- Fe₂Co₆NiSi₃ (#139): MACE-MPA-0 (machine-learned potential) (remark: without LO-TO splitting) highest phonon wavenumber at q = 0 (without LO–TO splitting) 321 cm-1
- Zr₂CN (#123), 8 GPa: r2SCAN DOS near E_F (about ±0.2 eV) 0.227 states/eV per atom, average v_F 8.751 10⁵ m/s
- Cd₂SeSO₈ (#38): GLLB-SC calculated bandgap 4.36 eV
- NbWO₄ (#119): rev-vdW-DF2 DOS near E_F (about ±0.2 eV) 0.241 states/eV per atom
- YAlInN₃ (#156): PBEsol (remark: without LO-TO splitting) highest phonon wavenumber at q = 0 (without LO–TO splitting) 628 cm-1
- TiTaAl6 (Cmmm), +3% biaxial strain in the (001) plane, other dimensions held: LDA calculated bandgap 0.00 eV
- Y₃InN₄ (#221), at the lattice parameters of Sc₃InN₄: HSE06 calculated bandgap 1.17 eV
- LaZn5 (P6/mmm): PBE cell volume per atom 18.6 Å^3/atom [experiment: volume = 18.36 Å³/atom (296 K, diffraction)]
- Mg3MnSi2O8 (P21/c): r2SCAN highest spin magnetic moment among all atomic sites 4.550 μ_B
- InAlP₂ (#115), uniaxially strained by -3% along [001]: GFN1-xTB (tight binding) softest optical mode frequency at q = 0 (negative if unstable) 65.86 cm-1
- RuNiAl2 (P4/mmm), -0.8% biaxial strain in the (001) plane: PBE strain along the (001) plane normal 0.618 %
- SrZnF4 (P4/mmm): PBEsol softest optical mode frequency at q = 0 (negative if unstable) -93.62 cm-1, mean clamped-ion dielectric constant 2.593, zero-frequency electronic refractive index (directional average) 1.610, Δn (n_e − n_o) 0.003 [experiment: SrZnF4 (I41/a): refractive index = 1.455 (at 589 nm, mean index of uniaxial crystal)]